Benchmark for Cs3MgH5 (I4/mcm)

Lattice constant c: calculated: DFT (PBEsol) 12.59 Å | measured: 12.695 Å (diffraction)
Lattice constant a: calculated: DFT (PBEsol) 8.152 Å | measured: 8.402 Å (diffraction)
Volume: calculated: r2SCAN meta-GGA 24.57 Å³/atom; r2SCAN+rVV10 23.67 Å³/atom; DFT (PBE) 25.35 Å³/atom | measured: 24.90 Å³/atom (diffraction)